Calculated properties

With G0W0 with spin-orbit coupling, we obtain for SrLa₂Te₄ (I4̄2d) a computed E_gap of 2.0 eV. Calculations on LaPt₅(303̄1) (P6/mmm) with r2SCAN yield a work function φ of 4.3 eV. Calculations on TlCu₁₅Zn₈Ge₈S₃₂(001) (P4̄) with r2SCAN yield a specific surface energy of 0.4 J/m². With r²SCAN+U, we obtain for MgCrTi(PO₄)₃(101̄4) (R3c) a specific surface energy of 0.8 J/m². With r2SCAN, we obtain for MgIn₂Se₂S₂ (R3̄m) a volume of 26 Å^3/atom. With r2SCAN, we obtain for Gd5Te7 (C2/m) a volume of 33 Å^3/atom. Calculations on CaBi₂Te₄ (R3̄m) with r²SCAN+rVV10 yield a ρ_calc of 6.67 g/cm^3, an E_hull (compound itself excluded from the hull) of 23 meV/atom and an E_coh per atom of 3.19 eV atom⁻¹. With r2SCAN, we obtain for the (113) surface of TaW7 (P4/mmm) a specific surface energy of 3.8 J/m². Calculations on Sc₇GeS₅ (Cmcm) with r2SCAN yield a volume of 19 Å^3/atom. With r2SCAN, we obtain for RbNaPrNbO₅ (P4/nmm) a ρ_calc of 5.01 g/cm^3 and an E_hull (compound itself excluded from the hull) of -38 meV/atom. Calculations on Sc₁₀Ga₃Sb₃ (Amm2) with r2SCAN yield a net magnetic moment μ of 0.0 Bohr magnetons per atom. With r2SCAN, we obtain for V2SiC (P63/mmc) a bulk modulus B_0 of 220 GPa. Calculations on Ca₂AlO₃Br (P4/nmm) (site: Ca2) with a calculation of Ce³⁺'s light (r²SCAN+U ΔSCF and a learned potential's force constants) yield a linewidth of each of the two Ce(III) emission sub-bands at 300 K of 154 meV. Calculations on Pb₃Mo₁₅Se₁₉ (P2₁/m) with r2SCAN yield a ρ_calc of 6.91 g/cm^3, an E_hull (compound itself excluded from the hull) of -1 meV/atom and an E_coh per atom of 4.41 eV atom⁻¹. With r2SCAN, we obtain for Zr₃Si₂ (P4/mbm) a volume of 19 Å^3/atom. With r2SCAN, we obtain for Heᵢ in HfTa₂N (P4/nmm) (remark: in a cell of 16 atoms) a binding energy E_b of one inserted He atom of -3.49 eV and a volume change on inserting one He atom of 4.1 Å³.